Simulation summary

Ge5STe4 (C2/m)
functional: PBEsol
remark: doubtful: the gap is so narrow that the bands may be crossed or inverted
calculated E_g: 0.14 eV

VGe2 (I4/mmm)
functional: SOGGA11
calculated E_g: 0.00 eV

Zn2SnTe4 (P-42m)
functional: HSE06
calculated E_g: 0.55 eV

InSe (Cm)
functional: vdW-DF3-opt2
remark: doubtful: the gap is so narrow that the bands may be crossed or inverted
calculated E_g: 0.14 eV
experiment: InSe (phase not stated): band gap 1.26 eV (bulk)

2H-MoTe2 (P63/mmc), at 1 GPa
functional: TASK
calculated E_g: 0.99 eV
experiment: MoTe2 (2H, P63/mmc) at ambient pressure: band gap 1.0 eV

CaF2 (Fm-3m), +2% biaxial strain in the (110) plane
functional: r²SCAN+D3(BJ)
calculated E_g: 7.92 eV
experiment: unstrained CaF2 (Fm-3m): optical gap 11.11 eV (single crystal, synchrotron normal-incidence reflectance)

Na2PdO2 (Cmc21)
functional: LDA
calculated E_g: 1.36 eV

RbHgP (P4/nmm)
functional: HSE06
calculated E_g: 0.00 eV

KAg3SnSe4 (P-43m)
functional: DD-r²SCANH
calculated E_g: 2.54 eV

Mg2YAu2 (I4/mmm)
functional: PBEsol
calculated E_g: 0.00 eV

Zn2SSe (P-4m2)
functional: r²SCAN0
calculated E_g: 3.65 eV

copper aluminum disulfide (P63/mmc)
functional: evGW@r²SCAN
calculated E_g: 2.61 eV
experiment: CuAlS2 (I-42d): band gap 3.5 eV (optical absorption and thermoreflectance)